crystal; symmetry; system; experimental value; method; remark; result
Ti2Sn; P63/mmc; -; volume 17.81 Å³/atom (diffraction); r²SCAN; -; V/N 18.2 Å3/atom
Zr2TeSe; P21/c; superlattice with a 2 + 2 repeat; -; r²SCAN; -; V/N 22.8 Å3/atom
ZnSe; Fm-3m; -; -; DFT-LDA; -; electronic density of states near the Fermi level (within about 0.4 eV) 0.336 states/eV per atom
Sr3CaCu2Sb2; P-4m2; -; -; r²SCAN; -; V/N 29.0 Å3/atom
CuIrAl4; Pmmn; superlattice with a 2 + 2 repeat; -; r²SCAN; -; electronic density of states near the Fermi level (within about 0.4 eV) 0.388 states/eV per atom
CoNiIr4Si4; P-3m1; superlattice with a 1 + 1 repeat; -; MACE-MPA-0 (machine-learned potential); -; "arithmetic mean of the Voigt and Reuss shear moduli 80.58 GPa; Hill-averaged Young's modulus 213.9 GPa; C11 311.9 GPa; C12 165.2 GPa; C13 133.6 GPa; C33 369.0 GPa"
Mn5Co; Cmmm; -; -; MEAM (force field); -; V/N 12.1 Å3/atom
MnRh5; Cmmm; -; -; r²SCAN; doubtful: it includes the strain energy of another functional's geometry; E_f -0.13 eV per atom
cubic perovskite yttrium orthoaluminate; Pm-3m; -; YAlO3 (perovskite, Pnma): formation enthalpy -1813.4 kJ/mol (298 K); SevenNet-l3i5 (machine-learned potential); -; E_f -3.19 eV per atom
FeCo4Pd3; I4/mmm; -; -; EAM (force field); -; "C44 92.05 GPa; highest Γ-point phonon frequency of the simulation cell 265.2 cm^-1; isotropic Poisson ratio (VRH) 0.355; speed of sound (longitudinal, polycrystalline) 5.073 km s⁻¹; polycrystalline transverse sound velocity 2.403 km s⁻¹; Debye temperature from elastic constants 344.4 K"
Na2GeO3; Cmc21; -; volume 13.83 Å³/atom (diffraction); DFT-LDA; -; V/N 13.3 Å3/atom
Ni3GaTe2; -; 2D sheet; -; HSE06+D3(BJ); doubtful: it includes the strain energy of another functional's geometry; E_f -0.23 eV per atom
Y3PSbAs; P4/mmm; 1 + 1 superlattice; -; PET-OMAD-S (machine-learned potential); -; V/N 24.8 Å3/atom
Pt5Cd; Cmmm; -; -; SevenNet-0 (machine-learned potential); -; E_f -0.07 eV per atom
La2Lu2SiGeO; P4/mmm; superlattice with a 2 + 2 repeat; -; SevenNet-l3i5 (machine-learned potential); -; bulk modulus B 94 GPa
Cu3FeSe4; P-43m; -; -; DFT-LDA; -; net magnetic moment μ 0.38 μ_B/atom
AgCu; Cmmm; -; -; PET-OMat-S (machine-learned potential); -; E_f 0.07 eV per atom
Lu6Al2CO; P4/mmm; superlattice with a 2 + 2 repeat; -; r²SCAN; -; electronic density of states near the Fermi level (within about 0.4 eV) 0.422 states/eV per atom
CaYSeS; P4/mmm; superlattice with a 3 + 3 repeat; -; HSE; -; E_f -2.14 eV per atom
Li2TiCrSe4; P2/m; -; -; r²SCAN; -; average distance between Li and its 6 nearest neighbours 2.735 Å
Mg2Sn2SbPAs2; P1; 2 + 2 superlattice; -; GGA-PBEsol; -; mh* (harmonic average over directions) 0.121 m0
K2BrCl; P4/nmm; superlattice with a 2 + 2 repeat; -; GGA-PBEsol; -; V/N 32.9 Å3/atom
Mg2CoCd3; R-3m; -; -; GGA-PBEsol; -; V/N 18.8 Å3/atom
Ca2Ni3CuSiGe; P3m1; 1 + 1 superlattice; -; SevenNet-0 (machine-learned potential); -; bulk modulus B 65 GPa